DFT results

Within GFN1-xTB (tight binding), tetragonal ordered BeSe₀.₅Te₀.₅ in No. 122 (+1.5% (100) biaxial strain) is found to have a V/N of 20 Å³/atom.
Within WC, Heusler Co₂MnGa (+1.5% uniaxial deformation along [111]) is found to have a density of electronic states g(E) within roughly 0.2 eV on either side of the Fermi level of 0.592 states/eV per atom, an average Fermi velocity of 1.885 10⁵ m/s, a spin polarisation near the Fermi level of 71.67 % and a largest local spin magnetic moment μ_spin of 2.652 μB. Experimentally, unstrained Co2MnGa (L21, Fm-3m) has an ordered moment of 3 μB (for Mn).
Within RPA@r2SCAN, KNbO2 in R3m is found to have an E_f of -2.3 eV/atom.
Within r2SCAN+D3(BJ)-ATM, rhombohedral SrCdSSe in No. 160 (remark: without LO-TO splitting) is found to have a maximum zone-center phonon frequency (no LO-TO splitting) of 227 cm⁻¹.
monoclinic zirconium selenide ZrSe₃ in No. 11 was studied in LDA (remark: doubtful: it includes the strain energy of another functional's geometry), where its E_f equals -1.1 eV/atom.
Within SevenNet-0 (machine-learned potential), NiPtAs2 in P-3m1 (remark: without LO-TO splitting) is found to have a maximum zone-center phonon frequency (no LO-TO splitting) of 234 cm⁻¹.
monoclinic yttrium carbide Y₅C in No. 12 was studied in HSE12s, where its V/N equals 29 Å³/atom.
Within PBEsol+DMFT, Mn3Sn in Fm-3m (remark: not the ground state) is found to have a largest persistent d-electron local moment in the paramagnet of 3.688 μB and a maximum instantaneous local moment of a d shell of 3.813 μB.
orthorhombic Al₃PAsSb in No. 20 (at a pressure of 1.5 GPa) was studied in r2SCAN, where its lowest ω_opt(Γ) (< 0 if imaginary) equals 80.17 cm⁻¹, its average κ_L at 300 K equals 34.99 W m⁻¹ K⁻¹ and its isotopically pure lattice thermal conductivity κ_pure at 300 K, averaged over x, y and z equals 35.48 W m⁻¹ K⁻¹.
Within PET-OMat-S (machine-learned potential), hexagonal Mo₂Rh₃Ni intermetallic in No. 187 is found to have a bulk modulus B of 226 GPa.
Within PET-OMat-S (machine-learned potential), tetragonal WCo₂Ni intermetallic in No. 123 (remark: without LO-TO splitting) is found to have a maximum zone-center phonon frequency (no LO-TO splitting) of 246 cm⁻¹.
tetragonal gallium aluminum arsenide Ga₂AlAs₃ in No. 119 was studied in HSE06, where its computed electronic band gap equals 1.8 eV.
tetragonal B₂NP in No. 122 (+2% uniaxial deformation along [100]) was studied in r2SCAN-L, where its V/N equals 9 Å³/atom.
Within r2SCAN, orthorhombic Sn₃Si₆C in No. 44 (at a pressure of 2 GPa) is found to have an a-axis length of 3.875 angstrom, a lattice constant b of 3.901 angstrom, a c lattice constant of 28.16 angstrom, a density ρ of 4.188 g cm⁻³, an average nearest-neighbour interatomic distance of 2.326 angstrom and a minimum distance from Sn to its nearest neighbors of 2.284 angstrom.
Within PET-OMat-S (machine-learned potential), hexagonal titanium palladium sulfide TiPdS₂ in No. 187 is found to have a second-order elastic constant C44 of 21.88 GPa, a ν (Hill average) of 0.309, a v_L (polycrystal) of 5.008 km s⁻¹, a polycrystalline shear wave velocity of 2.632 km s⁻¹ and a θ_D from the mean sound velocity of 334.1 K.
Within r2SCAN, tetragonal rhodium phosphide Rh₃P₂ in No. 115 is found to have a ρ_0 × λ (∥ c) of 13.77 10⁻¹⁶ Ω m².
Within revTPSS, hexagonal strontium zinc magnesium silicide Sr₃ZnMg₃Si₂ in No. 189 (at the lattice parameters of Sr₃ZnAl₃Si₂) is found to have a density of electronic states g(E) within roughly 0.2 eV on either side of the Fermi level of 0.709 states/eV per atom.
cubic SbRh₃ in No. 221 was studied in AM05, where its V/N equals 15 Å³/atom.
Within OFR2, tetragonal gold aluminum gallium sulfide Au₂AlGaS₄ in No. 82 is found to have a V/N of 21 Å³/atom.
monoclinic MoSSe in No. 8 (biaxially strained by +2.25% in the (100) plane, cell otherwise fixed) was studied in r2SCAN+D3(BJ) (remark: without LO-TO splitting), where its maximum zone-center phonon frequency (no LO-TO splitting) equals 428 cm⁻¹. When MoSSe (P3m1) is measured, the highest zone-centre phonon is 442 cm⁻¹ (film, 1 layer, 10 K, Raman).
Within HSE06, TiRu in Cmmm (remark: doubtful: it includes the strain energy of another functional's geometry) is found to have an E_f of -0.5 eV/atom. In experiments on TiRu (Pm-3m), the formation enthalpy is -0.798 eV per atom (by calorimetry).
hexagonal Mg₃BN₃ (at a pressure of 8 GPa) was studied in SOGGA, where its V/N equals 12 Å³/atom. Measurements on Mg3BN3 (P63/mmc) at ambient pressure find a volume of 12.46 Å³/atom (diffraction).
Within PBEsol, tetragonal Nb₃Ag₂ intermetallic in No. 139 (remark: without LO-TO splitting) is found to have a maximum zone-center phonon frequency (no LO-TO splitting) of 248 cm⁻¹.
Within PBEsol, Au2GeTe3 in Imm2 is found to have a V/N of 30 Å³/atom.
Within r2SCAN, tetragonal Ga₂AlP₂As in No. 119 (at a pressure of 1 GPa) is found to have a (V − V_0)/V_0 of -1.136 %.
Within SOGGA11, Pb2SrS3 in Immm is found to have a bulk modulus B of 51 GPa.
CaSnSeO6 in P312 was studied in r2SCAN, where its lowest ω_opt(Γ) (< 0 if imaginary) equals 130.6 cm⁻¹, its ε_∞ (isotropic average) equals 3.440, its directionally averaged long-wavelength refractive index equals 1.855 and its optical birefringence (extraordinary minus ordinary) equals -0.182.
orthorhombic Hf₂ZrTi₃Nb₃Ga₃ in No. 35 was studied in PBEsol, where its V/N equals 17 Å³/atom.
monoclinic Ga₂SeTe₂ in No. 9 was studied in r2SCAN+D3(BJ)-ATM, where its computed lowest direct bandgap equals 1.560 eV. Measurements on Ga2SeTe2 (defect zincblende with ordered vacancy planes, F-43m) find a band gap of 1.22 eV (optical transmission and reflectance).
GaAl2N3 in P-3m1 (at 8 GPa) was studied in r2SCAN, where its V/N equals 8 Å³/atom.
Within PBEsol, tetragonal calcium nickel boride CaNi₃B in No. 99 is found to have a bulk modulus B of 145 GPa.
Within PBEsol, rhombohedral potassium lutetium niobium oxide KLu₂NbO₆ in No. 146 is found to have a lowest ω_opt(Γ) (< 0 if imaginary) of 97.02 cm⁻¹, an ε_∞ (isotropic average) of 4.272, a directionally averaged long-wavelength refractive index of 2.067 and an optical birefringence (extraordinary minus ordinary) of -0.058.